First-principles data

PBEsol gives perovskite CsCaCl$_3$ a lattice constant a of 5.351 Å. In experiments on it, a = 5.399 Å (cubic perovskite, 260 K, neutron powder diffraction).
LC-ωPBE gives Cu1 Nb3 O8 in P2$_1$/c (geometry optimized with r2SCAN) a computed electronic band gap of 6.57 eV. Experimentally, it has a band gap of 1.3 eV (300 K).
revPBE+D3 predicts that Li2 Mo1 O4 in R$\bar{3}$ has a longitudinal sound speed of 4.73 km s⁻¹, a transverse sound speed c$_T$ of 2.32 km s⁻¹ and a characteristic Debye temperature Θ of 322 K.
r2SCAN+rVV10 predicts that gamma′-Fe$_4$N in Pm$\bar{3}$m has a cohesive energy per atom of 4.98 eV per atom.
BEEF-vdW gives YbVO4 in I41/amd a spin moment of ytterbium of 0.77 Bohr magnetons.
r2SCANh gives Nd2Ti2O7 in P21 (remark: 4f levels left out) a computed minimum direct band gap of 4.29 eV.
r2SCAN+D3 predicts that Ba1 Co1 F4 in Cmc2$_1$ has a heat of formation of -3.24 eV per atom.
PET-OMat (a learned potential that was trained on PBE), at its own relaxed structure and not DFT's predicts that B3 K1 O5 in P2$_1$/c has a heat of formation of -2.42 eV per atom. Measurements on K2B6O10 (phase not stated) find a formation enthalpy of -1107.4 kcal/mol, or -2.6679 eV/atom (polycrystal, 298 K, solution calorimetry).
rVV10 gives rock salt EuSe in Fm$\bar{3}$m an elastic stiffness constant C$_{33}$ of 125 GPa, an elastic stiffness constant C$_{44}$ of 21.9 GPa and an elastic stiffness constant C$_{66}$ of 21.9 GPa. In experiments on EuSe (Fm-3m), the C44 is 22.8 GPa (cubic, 77 K).
revTPSS predicts that PrRu4P12 in Im-3 has a heat of formation of -0.66 eV per atom.
DD-RSH-CAM with spin-orbit coupling predicts that P2 S6 Sn1 in R3 (geometry optimized at the r²SCAN+rVV10 level) has a computed minimum direct band gap of 2.83 eV.
PBE+D3 gives O29 W10 in P2/m (remark: D3 may have made this false) a heat of formation of -2.14 eV per atom. When O29 W10 (P2/m) is measured, the formation enthalpy is -16200 kJ/mol for W20O58 (monoclinic).
r2SCANh gives Bi1 P2 S7 Tl2 in C2/c a computed electronic band gap of 2.97 eV.
r2SCAN+U gives ZnCo2O4 in Fd-3m (remark: the highest polar mode's) a TO phonon frequency at Γ of 678 cm-1.
HLE17 gives Ba3ThSe7 in Imm2 (on the r2SCAN+rVV10 structure) a computed electronic band gap of 1.36 eV.
revPBE predicts that Cd1 Cu1 O6 Se2 in P2$_1$/c (remark: it relaxed far from the starting structure; in its own antiferromagnetic order) has a net magnetization of 0.00 μB/atom.
optB86b-vdW predicts that L12 Fe3Pt in Pm-3m has a net magnetization of 2.10 μB/atom. Experiment gives it a saturation moment per atom of 2.2 μB (Cu3Au (L1_2) type, ordered, extrapolated to 0 K, magnetization).
PET-OMat (a learned potential that was trained on PBE), at its own relaxed structure and not DFT's gives tongbaite (Cr$_3$C$_2$) a volume of 8.7 Å³/atom. In experiments on it, the volume is 9.02 Å³/atom (diffraction).
rVV10 predicts that monoclinic CrS (remark: in its own antiferromagnetic order) has a net magnetization of 0.00 μB/atom.
HSEsol predicts that ZnCr2Se4 in Fd-3m has a heat of formation of -0.91 eV per atom.
PBE+D3 gives B4 Be4 Na2 O11 in P1 a lattice constant a of 8.873 Å, a b lattice parameter of 12.724 Å, a lattice constant c of 15.291 Å, a unit-cell parameter α of 89.98 deg, an angle between the a and c axes of 89.99 deg and a lattice angle γ of 69.49 deg.
r2SCAN+rVV10 gives Cu2 S4 Sn1 Tl2 in Ibam a cohesive energy per atom of 3.61 eV per atom.
revTPSS predicts that TmPO4 in I41/amd (remark: without LO-TO splitting) has a maximum zone-center phonon frequency (no LO-TO splitting) of 1046 cm-1. In experiments on TmPO4 (I41/amd), the highest zone-centre phonon is 1065 cm⁻¹ (single crystal, 295 K, polarised Raman scattering).
r2SCAN0 predicts that geikielite (MgTiO3) in R-3 has a highest Γ-point phonon frequency including LO-TO splitting of 854 cm-1.